{"formula": "monoclinic ScLuF₆", "sg": "P2/m, #10", "xc": "LAK", "remark": "doubtful", "me* [m₀]": 3.28}
{"formula": "monoclinic GeHf₃O₈", "sg": "P2/m, #10", "xc": "optB88-vdW", "hole eff. mass (directional harmonic avg.) [m₀]": 1.842}
{"formula": "LuAlGa2O6", "sg": "Cm", "xc": "MACE-MPA-0 (machine-learned potential)", "remark": "doubtful", "bulk modulus B [GPa]": 137}
{"formula": "monoclinic Hf₃TaTi₂N₆", "sg": "C2/m, #12", "case": "under biaxial strain of -1.5% in the (001) plane", "xc": "DFT (r2SCAN)", "V/N [Å3/atom]": 10.6}
{"formula": "rhombohedral HgZnSSe", "sg": "R3m, #160", "case": "under biaxial strain of +2% in the (0001) plane", "xc": "DFT-PBEsol", "ΔE vs. the undeformed cell [meV atom⁻¹]": 5.772, "mean biaxial stress (tension positive) [GPa]": 1.916}
{"formula": "GaAlAs2", "sg": "P3m1", "xc": "GW (G0W0@PBE)", "calculated Eg [eV]": 1.52}
{"formula": "rhombohedral GaSb₃As₄", "sg": "R3m, #160", "xc": "DFT-PBEsol", "V/N [Å3/atom]": 30.4}
{"formula": "tetragonal AuBiO₂", "sg": "P4mm, #99", "xc": "WC", "calculated Eg [eV]": 0.00}
{"formula": "trigonal GeSi₅", "sg": "P3m1, #156", "xc": "PET-OMAD-S (machine-learned potential)", "V/N [Å3/atom]": 20.4}
{"formula": "tausonite (SrTiO₃)", "case": "uniaxial [111] strain of -1.5%", "xc": "DFT-PBEsol", "ΔE vs. the undeformed cell [meV atom⁻¹]": 2.485, "axial stress under uniaxial loading (tensile positive) [GPa]": -4.333}
{"formula": "Eu2STe", "sg": "P4/mmm", "xc": "DFT (r2SCAN)", "remark": "doubtful", "electronic density of states near the Fermi level (within about 0.2 eV) [states/eV per atom]": 0.462, "spin polarisation in the vicinity of the Fermi level [%]": 89.37}
{"formula": "orthorhombic CaSrRu₂O₆", "sg": "Imm2, #44", "xc": "SevenNet-0 (machine-learned potential)", "bulk modulus B [GPa]": 158}
{"formula": "InGe₂SbS₅", "case": "two-dimensional crystal", "xc": "DFT (r2SCAN)", "mean nearest-neighbour (NN) spacing [Å]": 2.645, "vertical distance between the top and bottom atoms [Å]": 12.44, "a-axis lattice constant [Å]": 3.842, "average distance from the In site to its 6 nearest neighbors [Å]": 2.687}
{"formula": "trigonal TiCo₆Ge₃Si₃", "sg": "P3m1, #156", "case": "under biaxial strain of -2% in the (0001) plane", "xc": "DFT-PBEsol", "calculated Eg [eV]": 0.00}
{"formula": "cubic InS", "sg": "F4̄3m, #216", "case": "P = 1.5 GPa", "xc": "DFT (LDA)", "V/N [Å3/atom]": 28.0, "observed": "InS (Pnnm) at ambient pressure: volume 23.29 Å³/atom (diffraction)"}
{"formula": "monoclinic HfTiNb₂N₄", "sg": "P2/m, #10", "case": "uniaxial [010] strain of -2%", "xc": "DFT-PBEsol", "a-axis lattice constant [Å]": 5.354, "b-axis length [Å]": 3.024, "unit-cell edge length c [Å]": 5.402, "ρ_calc [g/cm^3]": 9.392, "mean nearest-neighbour (NN) spacing [Å]": 2.154, "smallest first-neighbour distance of niobium [Å]": 2.184}
{"formula": "tetragonal ordered InAs₀.₅Sb₀.₅", "sg": "P4̄m2, #115", "xc": "PET-OMat-S (machine-learned potential)", "V/N [Å3/atom]": 33.0}
{"formula": "rhombohedral SrAl₂NbO₆", "sg": "R32, #155", "xc": "MACE-MPA-0 (machine-learned potential)", "formation energy from the elements [eV/atom]": -2.79}
{"formula": "trigonal Pt₃SSe₅", "sg": "P3m1, #156", "case": "under biaxial strain of +2% in the (0001) plane", "xc": "rev-vdW-DF2", "calculated Eg [eV]": 0.00}
{"formula": "YAl2N3", "sg": "P-3m1", "case": "on the lattice of YSc2N3", "xc": "DFT-PBE", "mean nearest-neighbour (NN) spacing [Å]": 2.290, "average distance from the Al site to its 6 nearest neighbors [Å]": 2.266}
{"formula": "monoclinic TaSnTe₄", "sg": "P2/m, #10", "xc": "DFT-PBE", "electronic density of states near the Fermi level (within about 0.2 eV) [states/eV per atom]": 0.388}
{"formula": "tetragonal Pb₂ZrTiO₆", "sg": "P4mm, #99", "xc": "rVV10", "V/N [Å3/atom]": 14.1}
{"formula": "InSbTe2Se", "case": "sheet, on the lattice of BiSbTe2Se", "xc": "DFT-PBE", "remark": "doubtful", "ionisation energy [eV]": 5.57}
{"formula": "hexagonal Ta₃SnS₆", "sg": "P6₃/mcm, #193", "case": "under biaxial strain of -1.6% in the (112̄0) plane", "xc": "DFT-PBEsol", "a-axis lattice constant [Å]": 5.669, "unit-cell edge length c [Å]": 14.27, "ρ_calc [g/cm^3]": 7.061, "mean nearest-neighbour (NN) spacing [Å]": 2.481, "smallest first-neighbour distance of tantalum [Å]": 2.444, "maximum distance from Ta to its first-shell neighbors [Å]": 2.483}
{"formula": "trigonal Sc₂GaN₃", "sg": "P3̄m1, #164", "case": "constrained to the Sc₂AlN₃ lattice", "xc": "GW (G0W0@PBE)", "calculated Eg [eV]": 1.79}
{"formula": "MgHfO3", "sg": "P4mm", "xc": "optB88-vdW", "remark": "doubtful", "hole eff. mass (directional harmonic avg.) [m₀]": 1.786}
{"formula": "Fe3NiAs4", "sg": "Pm", "case": "on the lattice of Fe3NiP4", "xc": "DFT-PBEsol", "electronic density of states near the Fermi level (within about 0.2 eV) [states/eV per atom]": 0.371}
{"formula": "tetragonal VNbO₄", "sg": "P4̄2₁m, #113", "xc": "MACE-MPA-0 (machine-learned potential)", "V/N [Å3/atom]": 11.7}
{"formula": "SnSi5", "sg": "P3m1", "case": "-2.4% biaxial strain in the (0001) plane", "xc": "DFT-PBEsol", "V/N [Å3/atom]": 21.4}
{"formula": "wurtzite CdS", "xc": "DFT-PBEsol", "me* [m₀]": 0.12, "observed": "electron mass 0.2 m_e (0 K)"}
{"formula": "trigonal Ga₅AlP₄As₂", "sg": "P3m1, #156", "xc": "PET-OMat-S (machine-learned potential)", "VRH shear modulus G [GPa]": 40.43, "Young's modulus (Voigt–Reuss–Hill average) [GPa]": 99.92, "C11 [GPa]": 120.7, "C12 [GPa]": 35.06, "C13 [GPa]": 27.93, "C33 [GPa]": 144.8}
{"formula": "monoclinic RhTa₃O₈", "sg": "P2/m, #10", "xc": "HSE03", "calculated Eg [eV]": 0.00}